Task: estimate the PBEsol result for the lanthanum silver oxide LaAgO2 (space group R-3m) (-1% uniaxial strain along [0001]).
Answer: strain energy 0.923 meV/atom and axial stress under uniaxial loading (tensile positive) -1.472 GPa

Task: estimate the PBE result for MoOS (space group F-43m).
Answer: mean atomic volume 14 Å³/atom

Task: estimate the PBE result for the lanthanum yttrium aluminum oxide LaYAl2O6 (space group R32) (-1.6% uniaxial strain along [0001]).
Answer: strain energy 2.980 meV/atom and axial stress under uniaxial loading (tensile positive) -5.451 GPa

When HfGeO4 (I41/a) is measured, the volume is 10.34 Å³/atom (diffraction).
Q: What does SevenNet-l3i5 (machine-learned potential) give for HfGeO4 (space group Cmmm)?
A: The mean atomic volume is 11 Å³/atom.

Experimentally, PbI2 (P63mc) has a volume of 41.84 Å³/atom (diffraction).
Task: estimate the rev-vdW-DF2 result for 4H-plumbous iodide (space group P63mc).
Answer: mean atomic volume 42 Å³/atom

In experiments on PdSi (Pnma), the formation enthalpy is -54 kJ/mol, or -0.28 eV/atom.
Q: What does revTPSS give for MnP-type palladium monosilicide (space group Pnma) (remark: doubtful: it includes the strain energy of another functional's geometry)?
A: The heat of formation is -0.6 eV per atom.

Task: estimate the LDA result for BaPbZr2O6 (space group Pmm2) (-3% biaxial strain in the (001) plane).
Answer: lattice constant a 4.005 Å, cell length b 8.003 Å, unit cell dimension c 4.305 Å, calculated density 7.496 g/cm^3, mean distance to the closest neighbouring atom 2.125 Å and minimum first-shell coordination distance d_min of O 1.980 Å

Task: estimate the MACE-MPA-0 (machine-learned potential) result for ordered In0.5Ga0.5As0.5Sb0.5 (space group P3m1).
Answer: mean atomic volume 30 Å³/atom

Q: What does PBE give for HfTaCSi (space group R3m) (+2.4% biaxial strain in the (0001) plane)?
A: The lattice constant a is 3.284 Å, the unit cell dimension c is 19.42 Å, the calculated density is 10.98 g/cm^3, the mean distance to the closest neighbouring atom is 2.361 Å, the minimum first-shell coordination distance d_min of C is 2.225 Å and the longest C–X distance (X = first-shell neighbor) is 2.281 Å.

Q: What does r²SCAN give for 2H-gold (started as hcp)?
A: The DOS within ~0.2 eV of EF is 0.277 states/eV per atom and the ⟨vF⟩ is 13.99 10⁵ m/s.

Task: estimate the LDA result for a 2D sheet of germanium(II) selenide (GeSe) (-2% uniaxial strain in its plane, at right angles to a shortest lattice vector).
Answer: calculated bandgap 0.8 eV

Task: estimate the r²SCAN result for MgZn4S5 (space group R3m).
Answer: calculated bandgap 2.8 eV

Q: What does PBEsol give for the strontium gallium nitride Sr3GaN3 (space group P63/m)?
A: The heat of formation is -0.8 eV per atom.

Q: What does r²SCAN give for the barium hafnium titanium oxide Ba3HfTi2O9 (space group P4/mmm) (at 15 GPa)?
A: The calculated bandgap is 2.4 eV.

Experimentally, NiZn (Pm-3m) has a volume of 12.30 Å³/atom (diffraction).
Task: estimate the PBEsol result for the Ni-Zn compound NiZn (space group R-3m).
Answer: mean atomic volume 12 Å³/atom

Task: estimate the MACE-MPA-0 (machine-learned potential) result for ordered MnS0.5Te0.25Se0.25 (space group P-6m2) (remark: not the ground state).
Answer: shear modulus (VRH average) 22.89 GPa, polycrystalline Young's modulus (Hill) 56.82 GPa, c11 63.12 GPa, c12 23.51 GPa, c13 19.93 GPa and c33 77.15 GPa

Task: estimate the GFN1-xTB (tight binding) result for ordered W0.5Mo0.5S2 (space group Pm) (+2.4% biaxial strain in the (001) plane, other dimensions held).
Answer: DOS within ~0.4 eV of EF 0.356 states/eV per atom

Task: estimate the PET-OMAD-S (machine-learned potential) result for In4NPAs2 (space group Pm) (+2.4% uniaxial strain along [010]).
Answer: mean atomic volume 24 Å³/atom

Measurements on TiO2 (I41/amd) find a highest zone-centre phonon of 639 cm⁻¹ (anatase, powder, Raman).
Q: What does rigid-ion Morse (force field) give for anatase titanium(IV) oxide (remark: without LO-TO splitting)?
A: The highest-frequency Γ mode without LO–TO splitting is 776 cm-1.

Q: What does r2SCAN+D3(BJ)-ATM+SOC give for ScB5N6 (space group P3m1) (on the lattice of AlB5N6) (remark: doubtful)?
A: The DOS within ~0.4 eV of EF is 0.100 states/eV per atom.

Q: What does PBE+D3 give for Sn3S5Se (space group P3m1)?
A: The heat of formation is -0.4 eV per atom.

In the lab, unstrained Nb2O5 (orthorhombic, Pbam) shows a band gap of 3.5 eV.
Task: estimate the PBE result for diniobium pentoxide (Nb2O5) (space group Pmmn) (on the lattice of V2O5).
Answer: calculated minimum direct energy gap 2.372 eV

Task: estimate the SevenNet-l3i5 (machine-learned potential) result for zinc tin nitride (ZnSnN2) (space group P3m1) (remark: without LO-TO splitting).
Answer: highest-frequency Γ mode without LO–TO splitting 607 cm-1

Q: What does PBE+U give for the strontium iron aluminum oxide SrFeAlO4 (space group C2)?
A: The maximum site-projected spin moment is 4.150 Bohr magnetons.

Q: What does r2SCAN+D3(BJ) give for In2Ga2SSe3 (space group P3m1) (at 1 GPa)?
A: The lattice constant a is 3.816 Å, the unit cell dimension c is 16.06 Å, the calculated density is 5.230 g/cm^3, the mean distance to the closest neighbouring atom is 2.509 Å, the minimum first-shell coordination distance d_min of Se is 2.471 Å and the longest Se–X distance (X = first-shell neighbor) is 2.596 Å.

As measured, AlP (F-43m) has a smallest direct gap of 3.62 eV (zincblende, 298 K).
Task: estimate the GW (G₀W₀@PBE) result for zinc-blende AlP (space group F-43m).
Answer: calculated minimum direct energy gap 4.203 eV

Q: What does PBEsol give for YSc2InN4 (space group Pmm2) (+1.6% biaxial strain in the (001) plane)?
A: The strain energy is 7.791 meV/atom and the average in-plane stress (σxx + σyy)/2 (tensile > 0) is 6.159 GPa.

Measurements on Rb2Te (Fm-3m) find a = 8.49 Å (powder). Measurements on Rb2Te (phase not stated) find a density of 3.62 g/cm³ (pycnometric).
Task: estimate the LDA result for Rb2Te (space group Fm-3m).
Answer: calculated density 3.496 g/cm^3, mean distance to the closest neighbouring atom 3.584 Å, lattice constant a 8.278 Å and mean bond length between the Rb site and its 4 nearest neighbours 3.584 Å

As measured, ZnS (F-43m) has a band gap of 3.6 eV (sphalerite, at Γ).
Task: estimate the PBE result for cubic zinc monosulfide.
Answer: calculated bandgap 2.0 eV

Task: estimate the MACE-MPA-0 (machine-learned potential) result for PbCaSn2O6 (space group P4/mmm).
Answer: c44 71.85 GPa, νH 0.270, polycrystalline longitudinal sound velocity 6.030 km s⁻¹, polycrystalline shear wave velocity 3.387 km s⁻¹ and θD from the mean sound velocity 469.4 K

Task: estimate the PBEsol result for the tungsten aluminum carbide W3AlC2 (space group P63/mmc).
Answer: c33 399.7 GPa and c44 108.2 GPa

Task: estimate the LDA result for the Fe-Au-Ga compound Fe2AuGa (space group Fm-3m).
Answer: magnetization M 1.1 μ_B/atom